Calculated properties

Within DFT (LDA), an isolated sheet of CrSe2 (remark: not the ground state) is found to have a density of states within about 0.2 eV of the Fermi level of 1.006 states/eV per atom, a spin polarisation near the Fermi level of 81.57 % and a largest spin moment on one atom of 2.131 μB.
Within DFT-PBEsol, orthorhombic AlSi2O6 in No. 21 ((001) in-plane biaxial strain of -3%) is found to have a density of states within about 0.2 eV of the Fermi level of 0.676 states/eV per atom, an energy relative to the unstrained cell of 7.121 meV/atom and a mean in-plane stress, positive in tension of -2.328 GPa.
Within rVV10, Mn3Co3Pt2 in P4mm (-1% biaxial strain in the (001) plane) (remark: not the ground state) is found to have a density of states within about 0.2 eV of the Fermi level of 1.258 states/eV per atom, a spin polarisation near the Fermi level of -23.30 % and a largest spin moment on one atom of 3.245 μB.
orthorhombic PtAgCuAl in No. 47 (ε_[010] = +0.5%, uniaxial) was studied in DFT-PBEsol, where its density of states within about 0.2 eV of the Fermi level equals 0.371 states/eV per atom, its mean Fermi velocity equals 7.073 10⁵ m/s, its energy relative to the unstrained cell equals 0.028 meV/atom and its uniaxial stress, positive in tension equals 0.315 GPa.
Within rev-vdW-DF2, trigonal CoNiSbI in No. 156 is found to have a density of states within about 0.2 eV of the Fermi level of 0.818 states/eV per atom, a mean Fermi velocity of 2.291 10⁵ m/s, a spin polarisation near the Fermi level of -24.76 % and a largest spin moment on one atom of 1.687 μB.
Within DFT-PBE, orthorhombic IrWO5 in No. 38 is found to have a density of states within about 0.2 eV of the Fermi level of 0.243 states/eV per atom.
Within r²SCAN+rVV10, an isolated sheet of PbSnSe3 is found to have a density of states within about 0.2 eV of the Fermi level of 0.338 states/eV per atom.
Within DFT-PBE, tetragonal Y2Ti2O3S3 in No. 115 (external pressure of 5 GPa) is found to have a density of states within about 0.2 eV of the Fermi level of 0.497 states/eV per atom, a spin polarisation near the Fermi level of -12.59 % and a largest spin moment on one atom of 0.245 μB.
monoclinic SnReS4 in No. 10 was studied in rev-vdW-DF2, where its density of states within about 0.2 eV of the Fermi level equals 0.626 states/eV per atom.
Within DFT-PBE, hexagonal Mo3Co3Ge2Si in No. 174 is found to have a density of states within about 0.2 eV of the Fermi level of 1.274 states/eV per atom.
Within DFT (LDA), B2 RuSi is found to have a density of states within about 0.2 eV of the Fermi level of 0.130 states/eV per atom.
Within DFT-PBEsol, hexagonal Ti3Co3Ge2Si in No. 174 (external pressure of 4 GPa) is found to have a density of states within about 0.2 eV of the Fermi level of 0.748 states/eV per atom.
cubic GaFeO3 in No. 221 was studied in DFT-PBE, where its density of states within about 0.2 eV of the Fermi level equals 0.358 states/eV per atom, its spin polarisation near the Fermi level equals -10.38 % and its largest spin moment on one atom equals 2.316 μB. Experiment gives GaFeO3 (Pna21) an ordered moment of 4.5 μB (for Fe, Fe2 site).
tetragonal SiPdGe in No. 129 was studied in rSCAN, where its density of states within about 0.2 eV of the Fermi level equals 0.557 states/eV per atom.
orthorhombic CoMnCS in No. 31 was studied in DFT-r2SCAN, where its density of states within about 0.2 eV of the Fermi level equals 0.521 states/eV per atom.
orthorhombic CdCuZnTe3 in No. 44 (under uniaxial strain of +1% in the [010] direction, other dimensions fixed) was studied in DFT-PBEsol, where its density of states within about 0.2 eV of the Fermi level equals 0.444 states/eV per atom, its energy relative to the unstrained cell equals 0.616 meV/atom and its uniaxial stress, positive in tension equals 0.718 GPa.
cubic MnAg in No. 221 (at the lattice parameters of CdAg) was studied in DFT-PBEsol, where its density of states within about 0.2 eV of the Fermi level equals 0.612 states/eV per atom, its mean Fermi velocity equals 6.287 10⁵ m/s, its spin polarisation near the Fermi level equals -42.54 %, its shear modulus (Hill average) equals 23.83 GPa, its Young's modulus (Hill average) equals 62.07 GPa and its elastic constant C11 equals 63.57 GPa.
trigonal AlVC2 in No. 156 ((0001) in-plane biaxial strain of -1%) was studied in DFT-PBEsol, where its density of states within about 0.2 eV of the Fermi level equals 0.262 states/eV per atom, its energy relative to the unstrained cell equals 3.162 meV/atom and its mean in-plane stress, positive in tension equals -4.912 GPa.
Within LAK, cubic TcN in No. 221 (external pressure of 1.5 GPa) is found to have a density of states within about 0.2 eV of the Fermi level of 0.647 states/eV per atom.
Within SCAN, orthorhombic CoNiB in No. 69 (external pressure of 16 GPa) is found to have a density of states within about 0.2 eV of the Fermi level of 0.723 states/eV per atom, a spin polarisation near the Fermi level of -36.91 % and a largest spin moment on one atom of 1.180 μB.
Within rev-vdW-DF2, CdSiAsCl in P3m1 (remark: doubtful) is found to have a density of states within about 0.2 eV of the Fermi level of 0.240 states/eV per atom.
An isolated sheet of NbMoS3Se (both in-plane lattice constants changed by +0.5%) was studied in GFN1-xTB (tight binding), where its density of states within about 0.2 eV of the Fermi level equals 0.866 states/eV per atom, its energy relative to the unstrained cell equals 0.685 meV/atom and its mean in-plane stress, positive in tension equals 0.402 N/m.
hexagonal WCrP2Cl2 in No. 187 was studied in DFT-PBE, where its density of states within about 0.2 eV of the Fermi level equals 0.838 states/eV per atom.
rhombohedral ordered Ta0.2Nb0.8C in No. 166 ((0001) in-plane biaxial strain of +4.5%) was studied in LAK (remark: doubtful: the k-mesh, or the interpolation on it, may be too coarse), where its density of states within about 0.2 eV of the Fermi level equals 0.399 states/eV per atom.
Within rSCAN, tetragonal IrNiGeSi in No. 99 is found to have a density of states within about 0.2 eV of the Fermi level of 0.355 states/eV per atom and a mean Fermi velocity of 5.174 10⁵ m/s.
Within DFT-PBEsol, tetragonal ZrAu2 in No. 139 is found to have a density of states within about 0.2 eV of the Fermi level of 0.563 states/eV per atom and a mean Fermi velocity of 2.534 10⁵ m/s.
tetragonal LuInN2 in No. 123 was studied in DFT-PBE (remark: doubtful), where its density of states within about 0.2 eV of the Fermi level equals 0.014 states/eV per atom.
tetragonal CaHg2P2 in No. 139 (at the lattice parameters of CaHg2As2) was studied in PBE+D3(BJ), where its density of states within about 0.2 eV of the Fermi level equals 0.433 states/eV per atom.
Mg2CdPb in Pmm2 (-3% biaxial strain in the (100) plane) was studied in DFT-PBE (remark: doubtful: the k-mesh, or the interpolation on it, may be too coarse), where its density of states within about 0.2 eV of the Fermi level equals 0.399 states/eV per atom and its mean Fermi velocity equals 9.464 10⁵ m/s.
Within DFT-PBE, monoclinic NbWMo2 in No. 6 (+3% biaxial strain parallel to (001), zero out-of-plane strain) is found to have a density of states within about 0.2 eV of the Fermi level of 0.455 states/eV per atom, an energy relative to the unstrained cell of 45.53 meV/atom and a mean in-plane stress, positive in tension of 14.40 GPa.
Within rSCAN, hexagonal Mg2MoN2Cl in No. 187 is found to have a density of states within about 0.2 eV of the Fermi level of 0.429 states/eV per atom.
monoclinic Ir2PtPdSi4 in No. 6 ((001) in-plane biaxial strain of +0.8%) was studied in DFT-PBEsol, where its density of states within about 0.2 eV of the Fermi level equals 0.167 states/eV per atom, its energy relative to the unstrained cell equals 1.919 meV/atom and its mean in-plane stress, positive in tension equals 2.744 GPa.